DFT results

## ordered In₀.₂₅Ga₀.₇₅Te (P3m1)
PBE+D3(BJ) results
volume: 31.1 Å^3/atom

## Sn₄C₃Ge (P3m1), +1.5% [0001] uniaxial strain
rev-vdW-DF2 results
volume: 19.1 Å^3/atom

## CsCl-type HfOs, biaxially strained by -2% in the (111) plane
MACE-MPA-0 (machine-learned potential) results
volume: 16.8 Å^3/atom
experiment: unstrained HfOs (Pm-3m): volume = 16.99 Å³/atom (diffraction)

## TaW2MoN4 (P-3m1), -0.8% biaxial strain in the (0001) plane
DFT-PBEsol results
volume: 10.0 Å^3/atom

## In₂GaP₂As (Imm2), biaxially strained by -0.75% in the (001) plane
PET-MAD-S 1.6+D3(BJ) (machine-learned potential) results
volume: 24.2 Å^3/atom

## KAlRu2O6 (Imm2), +1% biaxial strain in the (001) plane
MACE-MPA-0 (machine-learned potential) results
volume: 11.3 Å^3/atom

## NbV (Cmmm), -2.4% biaxial strain in the (010) plane
DFT-PBEsol results
volume: 15.0 Å^3/atom

## Lu2RhCoC2 (Pmmm), -0.75% biaxial strain in the (100) plane
PET-OMat-S (machine-learned potential) results
volume: 14.7 Å^3/atom

## ordered PbGe₂.₅Si₂.₅ (P3m1), biaxially strained by +0.8% in the (0001) plane
MACE-MPA-0 (machine-learned potential) results
volume: 25.1 Å^3/atom

## defect chalcopyrite cadmium thioaluminate, biaxially strained by +2.4% in the (110) plane
PET-MAD-S 1.6 (machine-learned potential) results
volume: 23.5 Å^3/atom
experiment: unstrained CdAl2S4 (I-4): volume = 22.82 Å³/atom (diffraction)

## Pb₃STe₂ (I4/mmm), -2.4% [001] uniaxial strain
DFT-PBE results
volume: 32.5 Å^3/atom

## B11 TiAg (P4/nmm), -1.5% uniaxial strain along [100]
EAM (force field) results
volume: 17.6 Å^3/atom
experiment: unstrained TiAg (P4/mmm): volume = 17.17 Å³/atom (diffraction)

## ordered Ga₀.₈₇₅Al₀.₁₂₅P₀.₇₅Sb₀.₂₅ (Pm), biaxially strained by -3% in the (001) plane
GFN1-xTB (tight binding) results
volume: 22.8 Å^3/atom

## GaAl₂P₃ (I4̄m2), biaxially strained by -2% in the (100) plane
GFN1-xTB (tight binding) results
volume: 21.2 Å^3/atom

## barium manganese arsenide (I4/mmm), FM ordering
DFT-PBEsol results
volume: 19.6 Å^3/atom

## TiTa₂NbN₄ (R3m), pressure: 2 GPa
PET-MAD-S 1.6 (machine-learned potential) results
volume: 10.4 Å^3/atom

## tetragonal perovskite lead titanate
PBE+U results
volume: 14.1 Å^3/atom
experiment: volume = 12.66 Å³/atom (90 K, diffraction)

## Ag2PdO2 (Immm)
DFT-r2SCAN results
volume: 13.6 Å^3/atom
experiment: volume = 13.56 Å³/atom (diffraction)

## schafarzikite-type MnSb₂O₄
PBE+U results
volume: 17.3 Å^3/atom

## rock-salt PbS (Fm-3m), at 4 GPa
WC results
volume: 24.5 Å^3/atom
experiment: PbS (Fm-3m) at ambient pressure: volume = 26.15 Å³/atom (diffraction)

## Ca2Cl3Br (P-6m2)
DFT-PBE results
volume: 35.9 Å^3/atom

## hexagonal boron nitride
DFT (LDA) results
volume: 8.5 Å^3/atom
experiment: volume = 9.04 Å³/atom (diffraction)

## Al₃PAsSb (P3m1)
DFT-PBE results
volume: 24.7 Å^3/atom

## AlGa₂Sb₃ (Imm2), pressure: 8 GPa
WC results
volume: 26.1 Å^3/atom

## RuNi3Si8 (Cmmm)
DFT-PBEsol results
volume: 13.5 Å^3/atom

## Ga₃PAsSb (P3m1)
DFT-PBEsol results
volume: 23.7 Å^3/atom

## Ir₂PtPdSi₄ (Pm), biaxially strained by +0.8% in the (001) plane
DFT-PBEsol results
volume: 14.6 Å^3/atom

## ordered Al₀.₅Ga₀.₅As (P4̄m2), biaxially strained by -1.6% in the (001) plane
DFT-PBE results
volume: 23.4 Å^3/atom

## AgGaSeTe (R3m)
optB88-vdW results
volume: 26.2 Å^3/atom

## TaGe2 (P6222)
SevenNet-0 (machine-learned potential) results
volume: 16.4 Å^3/atom
experiment: volume = 15.79 Å³/atom (diffraction)

## ordered Cd₀.₄Hg₀.₂Zn₀.₄S (Cm), -0.5% [010] uniaxial strain
PET-MAD-S 1.6 (machine-learned potential) results
volume: 22.9 Å^3/atom

## Ba₂Ag₂CTe (P6̄m2)
PET-OMAD-S (machine-learned potential) results
volume: 26.5 Å^3/atom